Computed values

At the HSE06 level, Na2TiWO6 (R3) shows a calculated lowest direct bandgap of 3.458 eV.
According to GFN1-xTB (tight binding), AlB₅N₆ (R32, No. 155) (+2% biaxial strain in (0001), no Poisson relaxation) has a calculated lowest direct bandgap of 2.144 eV.
Experiment gives Ga1.5Al0.5O3 (alloy, monoclinic beta, C2/m) a band gap of 5.15 eV (film, XPS energy loss onset). At the GLLB-SC level, ordered Ga₁.₅Al₀.₅O₃ (R3, No. 146) ((0001)-plane biaxial strain: -3%) shows a calculated lowest direct bandgap of 5.798 eV.
At the LDA level, PbZrO₃ (Pnma, No. 62) shows a calculated lowest direct bandgap of 2.589 eV.